First-principles data

kotulskite (palladium monotelluride), (101̄0) surface, 10.8 Å film | r2SCAN | vacuum work function: 4.90 eV
Al₂GaCuIr₂Ti₃ [Amm2], neutral Ga_Al, 27-atom cell, from the pure elements | PBEsol | ΔEf: 0.05 eV
Ni₅Pt(101̄0) [P3̄m1], 6.6 Å film | HSE06 | total magnetic moment per atom: 0.85 μB/atom
Au₅Pd₄, (100)-oriented slab, about 8 Å thick ({110} on the underlying cubic axes) | PBEsol | vacuum work function: 5.06 eV
ScNiP [Pnma], (001) surface, 7.0 Å film | HSE06 | vacuum work function: 2.76 eV
Cu2Al [P-3m1] | PBEsol+D3(BJ) (remark: doubtful: it includes the strain energy of another functional's geometry) | heat of formation: -0.20 eV per atom; vs lab value: Cu2Al (phase not stated): formation enthalpy -16.5 kcal/mol (298 K)
Sc2ZrGa2 [P4/mbm], Sn substituting for Ga, 1 in 12 | HSE06 | substitutional energy: -0.04 eV
CuRbO₂(100) [C2/c], 15.9 Å film | HSEsol | electron affinity χ: 4.01 eV
BiBa₂KO₅ [Immm] | PBEsol | heat of formation: -1.94 eV per atom
MoSi2-type AlAu₂, Li_Al, 1 in 9 | r2SCAN+rVV10 | density of states within about 0.4 eV of the Fermi energy: 0.225 states/eV per atom
Hf4InGeN2 [P-6m2] | revTPSS | density of states within about 0.4 eV of the Fermi energy: 0.377 states/eV per atom
TaIrO4 [C2/m], (100) surface, 11.9 Å film | HISS+SOC | ionization potential: 8.02 eV
NiPdCo₆ [P3m1] | PBEsol | elastic stiffness constant C13: 133.2 GPa | elastic stiffness constant C33: 417.9 GPa | elastic stiffness constant C44: 88.77 GPa | maximum local spin moment: 1.798 μ_B | ν_VRH: 0.305 | polycrystalline longitudinal sound velocity: 6.144 km/s
Zr₂NaAsTe₂ [R3̄m], neutral Na_Te, 24-atom cell, from the pure elements | HSE06 (remark: doubtful: it includes the strain energy of another functional's geometry) | ΔEf: 2.96 eV
gallium(III) telluride [Cm] | PBEsol | calculated ε(lowest unoccupied) − ε(highest occupied): 0.177 eV
ilmenite magnesium titanate, Cr_Mg, 1 in 14 | r2SCAN+rVV10 | substitutional energy: 2.53 eV
Cu₃AgSr₂Sb₄ [P4̄m2], neutral V_Sb (site 1 of 3), 30-atom cell | r2SCAN+SOC | density of states within about 0.4 eV of the Fermi energy: 0.292 states/eV per atom
YSi2 [P6/mmm], Zn substituting for Si, 1 in 16 | OFR2 | density of states within about 0.4 eV of the Fermi energy: 0.485 states/eV per atom
Ra₂GeO₄(001) [I4/mmm], 13.3 Å film | PET-MAD-S 1.6 (machine-learned potential) | surface energy: 0.29 J/m2
AlYO₂S [P4mm], neutral V_O, 40-atom cell, from the pure elements | r2SCAN | ΔEf: 6.58 eV
zinc aluminate [Cmcm] | LDA (remark: doubtful: it includes the strain energy of another functional's geometry) | heat of formation: -2.91 eV per atom; vs lab value: ZnAl2O4 (Fd-3m): formation enthalpy -2071 kJ/mol (298 K)
Al₄La [I4/mmm] | PBEsol | density of states within about 0.4 eV of the Fermi energy: 0.493 states/eV per atom
Hg7Se2Te5 [P1], Sb substituting for Hg (site 5 of 7), 1 in 14 | BEEF-vdW | calculated ε(lowest unoccupied) − ε(highest occupied): 0.000 eV
NaRbO(100) [P4/nmm], 8.1 Å film | BLYP+D3(BJ) | ionization potential: 1.40 eV
Bi₂Ba₅O₂(010) [C2/m], 5.5 Å film | PBEsol+D3 | ionization potential: 1.12 eV
FeCo2Pt [P4/mmm], neutral Co-on-Fe antisite, 32-atom cell | r2SCAN | mean outward NN displacement Δr around the defect: -0.020 Å | maximum change in position of a host atom: 0.043 Å
Sr2PdGa3 [P-6m2], (11-20) surface, 6.5 Å film | PBEsol (remark: doubtful) | density of states within about 0.2 eV of the Fermi energy: 0.761 states/eV per atom
LaPd4Sn6 [I-42m], (001) surface, 5.0 Å film | PBEsol | surface energy: 0.84 J/m2
Pd₂SrAsP₃ [Imm2] | PBEsol | density of states within about 0.4 eV of the Fermi energy: 0.254 states/eV per atom | Hill shear modulus: 29.25 GPa | VRH Young's modulus: 79.76 GPa | highest phonon frequency at q = 0 for the cell used in the calculation: 481.0 1/cm | ν_VRH: 0.363 | polycrystalline longitudinal sound velocity: 4.935 km/s
TiZrCd₄O₈ [P222₁] | r2SCAN | E_onset (α = 10 μm⁻¹): 3.374 eV | reflectance R at λ = 589 nm: 15.24 % | refractive index n (λ = 589 nm): 2.281 | k (589 nm): 0.000 | refractive index n (λ = 193 nm): 2.006 | k (193 nm): 0.962
Cs2RbNbOF5 [I4mm] | AM05 (remark: doubtful: it includes the strain energy of another functional's geometry) | heat of formation: -2.91 eV per atom
BaSF [C2/m] | r2SCAN+D3(BJ)-ATM | calculated widest band gap in the vicinity of the Fermi level: 2.757 eV | calculated ε(lowest unoccupied) − ε(highest occupied): 2.757 eV; vs lab value: band gap 2.7 eV (optical reflectance)